{"compound": "LaScO3", "space_group": "P-6m2", "experiment": "LaScO3 (perovskite, Pnma): density = 5.786 g/cm³ (from unit-cell volume)", "method": "HSE06", "lattice parameter a [angstrom]": 5.963, "c-axis lattice parameter [angstrom]": 3.007, "mass per unit volume [g/cm^3]": 4.157, "mean nearest-neighbour distance [angstrom]": 2.220, "average distance from Sc to its 6 nearest neighbors [angstrom]": 2.175}
{"compound": "Nb₄Co₅Sb₅", "space_group": "I-4", "system": "Zr substitutional on Nb (ZrNb), 1/8 substitution", "method": "PBEsol", "lattice parameter a [angstrom]": 9.249, "c-axis lattice parameter [angstrom]": 5.901, "⟨d⟩ from the doped site to its 4 NNs [angstrom]": 2.567, "relative change in mean atomic volume [%]": 0.968}
{"compound": "Sc₃Pd₁₂Sb", "space_group": "P4/mmm", "method": "r2SCAN", "lattice parameter a [angstrom]": 3.988, "c-axis lattice parameter [angstrom]": 15.90}
{"compound": "Pt₂CuAl", "space_group": "P4/mmm", "system": "Ge substitutional on Pt (GePt), 1/16 substitution", "method": "r2SCAN", "lattice parameter a [angstrom]": 3.929, "c-axis lattice parameter [angstrom]": 3.584, "⟨d⟩ from the doped site to its 12 NNs [angstrom]": 2.708, "relative change in mean atomic volume [%]": 0.582}
{"compound": "hexagonal diamond silicon", "space_group": "P6₃/mmc", "experiment": "a = 3.8, c = 6.28 Å (Si(IV), hexagonal hP4, 293 K, metastable phase)", "method": "r2SCAN", "lattice parameter a [angstrom]": 3.835, "c-axis lattice parameter [angstrom]": 6.337}
{"compound": "Zr₂AgS₄", "space_group": "I4₁/amd", "system": "Sc substitutional on Zr (ScZr), 1/8 substitution", "method": "r2SCAN", "lattice parameter a [angstrom]": 7.581, "c-axis lattice parameter [angstrom]": 10.73, "⟨d⟩ from the doped site to its 6 NNs [angstrom]": 2.592, "relative change in mean atomic volume [%]": 0.108}
{"compound": "Zr₄InN₂", "space_group": "Cmcm", "system": "Zn substitutional on In (ZnIn), 1/4 substitution", "method": "r2SCAN", "lattice parameter a [angstrom]": 3.407, "length of lattice vector b [angstrom]": 11.37, "c-axis lattice parameter [angstrom]": 11.80, "⟨d⟩ from the doped site to its 6 NNs [angstrom]": 2.795, "relative change in mean atomic volume [%]": -1.423}
{"compound": "tetragonal chromium monoboride", "space_group": "I4₁/amd", "experiment": "a = 2.94, c = 15.72 Å (MoB type (low-temperature modification)), density = 6.2 g/cm³ (tetragonal)", "method": "r2SCAN", "lattice parameter a [angstrom]": 2.903, "c-axis lattice parameter [angstrom]": 15.60, "mass per unit volume [g/cm^3]": 6.346, "mean nearest-neighbour distance [angstrom]": 1.959, "average distance from Cr to its 7 nearest neighbors [angstrom]": 2.175}
{"compound": "molybdenum nitride trichloride", "space_group": "P-1", "experiment": "a = 9.14, b = 7.67, c = 8.15 Å (X-ray diffraction, on the paper's own axes), density = 2.93 g/cm³ (X-ray density)", "method": "r2SCAN+rVV10", "lattice parameter a [angstrom]": 7.737, "length of lattice vector b [angstrom]": 8.115, "c-axis lattice parameter [angstrom]": 9.104, "mass per unit volume [g/cm^3]": 2.934, "mean nearest-neighbour distance [angstrom]": 2.052, "average interlayer spacing [angstrom]": 6.706}
{"compound": "quartz (silicon dioxide)", "space_group": "P3₂21", "system": "Yb substitutional on Si (YbSi), 1/9 substitution", "method": "PBEsol", "lattice parameter a [angstrom]": 5.232, "c-axis lattice parameter [angstrom]": 5.546, "⟨d⟩ from the doped site to its 4 NNs [angstrom]": 2.051, "relative change in mean atomic volume [%]": 8.593}
{"compound": "CuSiO3", "space_group": "Pmma", "system": "Cr substituting for Cu, 1 in 6", "method": "r2SCAN+rVV10", "remark": "not the ground state", "lattice parameter a [angstrom]": 8.959, "length of lattice vector b [angstrom]": 2.852, "c-axis lattice parameter [angstrom]": 4.462, "⟨d⟩ from the doped site to its 4 NNs [angstrom]": 1.919, "relative change in mean atomic volume [%]": 0.812}
{"compound": "SrCuMnSe3", "space_group": "P21/m", "method": "PBEsol", "lattice parameter a [angstrom]": 7.781, "length of lattice vector b [angstrom]": 3.912, "c-axis lattice parameter [angstrom]": 8.731, "mass per unit volume [g/cm^3]": 5.791, "mean nearest-neighbour distance [angstrom]": 2.559, "β (conventional cell) [degrees]": 107.1}
{"compound": "cubic Laves phase TiCr₂", "system": "Ag substitutional on Ti (AgTi), 1/8 substitution", "method": "r2SCAN", "lattice parameter a [angstrom]": 6.810, "⟨d⟩ from the doped site to its 16 NNs [angstrom]": 2.874, "relative change in mean atomic volume [%]": 0.095}
{"compound": "Fe₇B₃", "space_group": "P6₃mc", "method": "PBEsol", "lattice parameter a [angstrom]": 6.981, "c-axis lattice parameter [angstrom]": 4.270}
{"compound": "Mg₃MoO₆", "space_group": "R3", "system": "Au substitutional on Mg (AuMg) (site 2 of 3), x_Au = 4.76%", "method": "r2SCAN", "lattice parameter a [angstrom]": 5.145, "c-axis lattice parameter [angstrom]": 13.87, "⟨d⟩ from the doped site to its 6 NNs [angstrom]": 2.247, "relative change in mean atomic volume [%]": 1.265}
{"compound": "Co₂₁Ga₂B₆", "space_group": "Fm-3m", "system": "Ir substitutional on Co (IrCo) (next to 2 B), 1/21 substitution", "method": "PBEsol", "lattice parameter a [angstrom]": 10.38, "⟨d⟩ from the doped site to its 2 NNs [angstrom]": 2.139, "relative change in mean atomic volume [%]": 1.676}